crystal  symmetry  system  expt.  theory  remark  result
wolframite-type magnesium molybdate  P2/c  -  -  DFT (r2SCAN)  -  mean electron effective mass 1.82 electron masses
Zn3SnSe2Te2  P4/mmm  -  -  hybrid DFT (HSE06)  -  theoretical band gap 0.0 eV
MoPbSe₃Te  Pm  -  -  DFT (r2SCAN)  -  density of states within about 0.2 eV of the Fermi level 0.595 states/eV per atom
Zr₄Si₂CN  P3̄m1  -  -  DFT (LDA)  -  volume 15 Å³ per atom
InNi₃  Pm3̄m  +1.5% shear strain between [001] and [110]  -  DFT (LDA)  -  net magnetic moment 0.0 μB per atom
CdGeO3  R-3c  -  -  DFT-PBEsol  -  hole mass (harmonic mean over directions) 1.909 m_e; median energy of the optical transitions 8.460 eV
GaAgLa  P6₃/mmc  -  -  DFT (r2SCAN)  -  density of states within about 0.2 eV of the Fermi level 0.898 states/eV per atom
GaMo₃C₂  P6₃/mmc  -  -  PET-OMAD-S (machine-learned potential)  -  shear modulus (Hill average) 89.52 GPa; Young's modulus (Hill average) 235.5 GPa; elastic constant C11 309.3 GPa; elastic constant C12 146.6 GPa; elastic constant C13 179.7 GPa; elastic constant C33 282.7 GPa
FePbTeO6  P312  -  -  PET-OMat-S (machine-learned potential)  doubtful: it relaxed to a cell whose proportions differ from the given one's by over 8%  shear modulus (Hill average) 48.80 GPa; Young's modulus (Hill average) 124.0 GPa; elastic constant C11 196.5 GPa; elastic constant C12 83.57 GPa; elastic constant C13 51.57 GPa; elastic constant C33 101.6 GPa
Ga2Al3BAs6  Cm  +2.4% biaxial strain in the (010) plane  -  AM05  -  hole mass (harmonic mean over directions) 0.141 m_e
B2 TaRu  Pm-3m  at 3 GPa  TaRu (Pm-3m) at ambient pressure: volume = 16.19 Å³/atom (diffraction)  r2SCAN-L  -  volume 16 Å³ per atom
Ag₄PdCa₅  P4/mmm  +0.5% uniaxial strain along [100]  -  DFT (r2SCAN)  -  lattice constant c 18.31 Å; density 5.036 g/cm³; mean distance to the nearest neighbour 3.149 Å; shortest distance from Pd to its first shell of neighbours 3.078 Å; longest distance from Pd to its first shell of neighbours 3.078 Å; mean transverse strain -0.166 %